CoFe2Pt in Pmmm, No. 47 / EAM (force field) / volume: 11.9 Å³/atom
Pb4S2SeTe in R3m, No. 160, biaxial ε∥ = -3%, (0001) plane / DFT-PBE / lattice constant a: 4.249 Å / lattice constant c: 44.28 Å / density: 7.911 g/cm³ / mean distance to the nearest neighbour: 3.034 Å / shortest distance from Pb to its first shell of neighbours: 2.985 Å / longest distance from Pb to its first shell of neighbours: 3.227 Å
BaBeS4 in P2_1/c, No. 14 / DFT-PBEsol / calculated smallest direct gap: 0.810 eV
InN2Sc in P4/mmm, No. 123, [110] axis strained uniaxially by +1.2% / DFT-r2SCAN (remark: without LO-TO splitting) / top optical phonon: 532 cm-1
Eu2Mg2P6Sr3 in Pbam, No. 55 / PBE+U / lattice constant a: 11.91 Å / lattice constant b: 13.35 Å / lattice constant c: 4.276 Å
TiW in Cmmm, No. 65, biaxial ε∥ = +1%, (001) plane / DFT-PBEsol / calculated band gap: 0.00 eV
theta-CuGa2 in P4/mmm, No. 123, biaxial ε∥ = -2.25%, (001) plane / DFT-PBEsol (remark: without LO-TO splitting) / top optical phonon: 244 cm-1
BiSb3Se2Te4 in R3m, No. 160, biaxial ε∥ = -3%, (0001) plane / PBE+D3(BJ) / energy relative to the unstrained cell: 13.96 meV/atom / mean in-plane stress, positive in tension: -2.515 GPa
Ag6GeCrS8 in Pm / DFT-PBEsol / lattice constant a: 6.553 Å / lattice constant b: 7.672 Å / lattice constant c: 6.721 Å / density: 5.054 g/cm³ / mean distance to the nearest neighbour: 2.276 Å / β of the conventional cell: 90.85 °
NbMoPt2 in Pm, -1% biaxial strain in the (001) plane / DFT-PBEsol / density of states within about 0.2 eV of the Fermi level: 0.877 states/eV per atom / energy relative to the unstrained cell: 4.334 meV/atom / mean in-plane stress, positive in tension: -4.242 GPa
CHf4N in I-4m2, No. 119, biaxial ε∥ = -1.5%, (001) plane / DFT-PBE / density of states within about 0.2 eV of the Fermi level: 0.360 states/eV per atom
Fe2NiPdPt2 in Cm, No. 8, [100] axis strained uniaxially by +3.6% / PET-OMat-S (machine-learned potential) / energy relative to the unstrained cell: -1.204 meV/atom / uniaxial stress, positive in tension: 3.983 GPa
MgO4Zn3 in Pmm2, No. 25, biaxial ε∥ = -0.75%, (001) plane / DFT-PBE (remark: doubtful) / mean electronic relative permittivity: 4.454 / long-wavelength refractive index (mean over directions): 2.110
In2Ni in P-3m1, No. 164 / DFT-PBEsol / energy of formation: 0.05 eV/atom
C5HfSi4 in I-4m2, No. 119 / DFT-PBEsol (remark: doubtful) / lattice constant c: 22.68 Å
Cu2La in P6/mmm, No. 191 / PET-OMat-S (machine-learned potential) / volume: 20.7 Å³/atom; vs lab value: volume = 20.81 Å³/atom (diffraction)